compound  space group  system  measured  method  volume [Å³ per atom]
LaPtGaN  P4/nmm  +2.4% uniaxial deformation along [100]  -  PET-OMat-S (machine-learned potential)  18.1
ZnZrO3  Pnma  -  -  MACE-MPA-0 (machine-learned potential)  11.9
CaLi4P2  R-3m  -  -  SevenNet-0 (machine-learned potential)  16.7
LuCo₃CuC  P6/mmm  +1.6% uniaxial deformation along [0001]  -  PET-OMat-S (machine-learned potential)  12.0
Ni₅AlAs  P4/mmm  -  -  LAK  12.4
B2 TiRu  Pm3̄m  -  volume 14.42 Å³/atom (diffraction)  r2SCAN meta-GGA  14.5
PbB₂O₄  Cccm  -  -  MACE-MPA-0 (machine-learned potential)  11.5
ordered Cd₀.₄Zn₀.₆Se  I4̄m2  -  -  SevenNet-0 (machine-learned potential)  26.0
ordered PbSnSe₀.₂₅Te₁.₇₅  R3m  1.5 GPa  -  DFT (PBEsol)  30.7
HfNiAl  P6̄2m  -3.6% uniaxial deformation along [11̄00]  -  DFT (PBEsol)  15.1
LaLuK₂F₈  P4/mmm  -  -  SevenNet-0 (machine-learned potential)  16.2
FeTe  I4/m  -  FeTe (P63/mmc): volume 17.67 Å³/atom (diffraction)  SevenNet-l3i5 (machine-learned potential)  20.8
C6H2Cl2O4  P21/c  -  volume 12.31 Å³/atom (100 K, diffraction)  HSE06+D3(BJ)  12.5
CuAgGa₂Se₄  P1  -  -  DFT (PBEsol)  23.1
LiVRhTl  F4̄3m  -  -  HSE06 hybrid DFT  14.9
Sr₂Au₃Ag₄  Fmmm  -0.75% uniaxial deformation along [001]  -  r2SCAN meta-GGA  21.7
Cs4CdSc2Cl12  R-3m  -  -  DFT (PBEsol)  28.8
ordered Cs₁.₅K₁.₅Bi  P3m1  -  -  PET-OMAD-S (machine-learned potential)  49.3
α′-Ag3In  Pm-3m  +1.2% uniaxial strain along [110]  unstrained Ag3In (Pm-3m): volume 17.79 Å³/atom (diffraction)  vdW-DF-cx  18.2
Ga3B5N6Sb2  Pm  -  -  PET-MAD-S 1.6 (machine-learned potential)  13.5
BaSiP₂O₈  C2/m  -  -  r2SCAN meta-GGA  12.5
delafossite CuAlO₂  R3̄m  +1% uniaxial deformation along [11̄00]  unstrained CuAlO2 (R-3m): volume 10.04 Å³/atom (diffraction)  r2SCAN meta-GGA  10.0
BaAu₂Al₂  P4/nmm  0.5 GPa  -  PET-MAD-S 1.6 (machine-learned potential)  22.5
CSe₂  R3̄c  1 GPa  -  HSE06+D3  28.5
ordered KIn₀.₅Ga₀.₅Te₂  I4̄  I4̄ atomic arrangement with 100% mixed pairs  -  r2SCAN meta-GGA  38.6
LaRuC₂  Cmcm  -  -  PET-OMAD-S (machine-learned potential)  14.3
cubic SrTaO₃  -  -  -  r2SCAN+rVV10  13.0
TiFe₂Ga  P4/mmm  -  TiFe2Ga (Fm-3m): volume 12.54 Å³/atom (diffraction)  rVV10  12.6
PbCO₃  R32  -  PbCO3 (Pnma): volume 13.50 Å³/atom (diffraction)  r2SCAN meta-GGA  14.9
L12 CrPt₃  Pm3̄m  (110) biaxial strain, ε = -1.5%  unstrained CrPt3 (Pm-3m): volume 14.52 Å³/atom (diffraction)  DFT (PBEsol)  14.2
CrB-type WB  -  -1.6% uniaxial deformation along [010]  unstrained WB (I41/amd): volume 10.27 Å³/atom (diffraction)  r2SCAN meta-GGA  10.3
NbRuMo4  Cmmm  -  -  SevenNet-0 (machine-learned potential)  15.9